Computed values

At the LAK level, tetragonal Cr1 Fe1 Ni1 Pt1 (P4mm) shows a net spin moment of 1.6 Bohr magnetons per atom. According to DFT (PBE), orthorhombic Au1 Cu1 Ni1 Sn1 (Pmn2_1) (under uniaxial strain of +0.5% in the [001] direction) has an average DOS within approximately ±0.2 eV of the Fermi level of 0.457 states/eV per atom, a strain energy of 0.096 meV atom⁻¹ and an applied uniaxial stress (σ > 0 for tension) of 0.309 GPa. According to DFT (PBE), orthorhombic Al1 As2 Ga1 (Ima2) has a V/N of 24 Å³ per atom. At the PBE0@PBE level, monoclinic Al4 As1 P2 Sb1 (Cm) (under uniaxial strain of +1.5% in the [010] direction) shows a theoretical minimum vertical band gap of 2.278 eV. At the EAM (force field) level, orthorhombic Co1 Cu3 Ni2 (Pmmm) (under uniaxial strain of -3% in the [010] direction) shows a V/N of 11 Å³ per atom. According to DFT (PBE), orthorhombic Ge1 Si1 Ta1 Ti1 (Pmmm) ((001)-plane biaxial strain: +2%) has a distance from titanium to the furthest atom in its first coordination sphere of 2.589 Å and a perpendicular strain ε⊥ along the (001) normal of -1.861 %. At the DFT (PBEsol) level, rhombohedral Al1 Lu1 O3 (R3c) shows a V/N of 10 Å³ per atom. At the MACE-MPA-0 (machine-learned potential) level, orthorhombic Ge2 O8 Si1 Sn1 (Immm) shows an E_f of -2.0 eV/atom. According to MACE-MPA-0 (machine-learned potential), hexagonal Co2 In9 K1 (P6/mmm) has an E_f of -0.1 eV/atom. At the rigid-ion Morse (force field) level, rhombohedral Mg2 O6 Si1 Sn1 (R3) (remark: without LO-TO splitting) shows a highest optical phonon frequency at Γ of 830 cm^-1. At the DFT (PBE) level, cubic Cu1 Ni2 Ti1 (Fm-3m) shows an E_f of -0.3 eV/atom. At the PBEsol+D3 level, tetragonal Cd2 S1 Se1 (P4/mmm) (under uniaxial strain of +0.8% in the [001] direction) shows a V/N of 21 Å³ per atom. According to HSE06 hybrid DFT, AlInO3 (R3c) has a theoretical energy band gap of 4.1 eV. According to CHGNet 0.3.0 (machine-learned potential), hexagonal In1 O3 Sc1 (P6_3/mmc) ((10-10)-plane biaxial strain: -3%) has a V/N of 13 Å³ per atom. At the DFT (PBEsol) level, alpha-Ti (P63/mmc) shows a V/N of 17 Å³ per atom. In the lab, it shows a volume of 17.66 Å³/atom (diffraction). According to r2SCAN meta-GGA, AgCdVF6 (P-31c) has a theoretical Eg sampled on the k-grid (possibly larger than the full-zone gap, set to 0 when less than 0.1 eV) of 1.10 eV. At the AM05 level, rhombohedral Pb2 Se1 Te1 (R-3m) (external pressure of 0.5 GPa) shows a theoretical energy band gap of 0.6 eV. Experiment gives PbSe0.5Te0.5 (alloy, Fm-3m) at ambient pressure a band gap of 0.3 eV (300 K, optical gap). According to DFT-LDA, trigonal Ga1 In1 P2 (P3m1) has a theoretical minimum vertical band gap of 0.721 eV. In the lab, Ga0.5In0.5P (alloy, F-43m) shows a band gap of 1.9 eV (298 K, direct, random alloy (disordered Ga/In)). According to DFT (PBEsol), hexagonal As2 C1 Ca2 Y2 (P-6m2) (shear strain of +4.5% between the [0001] and [1-100] directions) has a mean NN distance of 2.638 Å, a shortest Ca nearest-neighbour distance of 2.529 Å and a distance from calcium to the furthest atom in its first coordination sphere of 2.530 Å. According to DFT (PBE), Ta4Ti2C3N3 (P-62m) has an average DOS within approximately ±0.4 eV of the Fermi level of 0.687 states/eV per atom. According to DFT (PBEsol), CoCuRh4O8 (F-43m) (-2.25% uniaxial strain along [001]) has a net spin moment of 0.3 Bohr magnetons per atom. According to DFT (PBE), tetragonal O6 Pb2 Ru1 Sn1 (P4/mmm) (external pressure of 15 GPa) (remark: doubtful) has a net spin moment of 0.1 Bohr magnetons per atom. According to DFT (PBE), trigonal Ge1 O8 Si3 (P321) has a theoretical energy band gap of 4.8 eV. At the PET-MAD-S 1.6+D3(BJ) (machine-learned potential) level, Cs4BiTaCl12 (P-3m1) shows a lowest optical phonon frequency at Γ (imaginary shown as negative) of 22.41 cm^-1.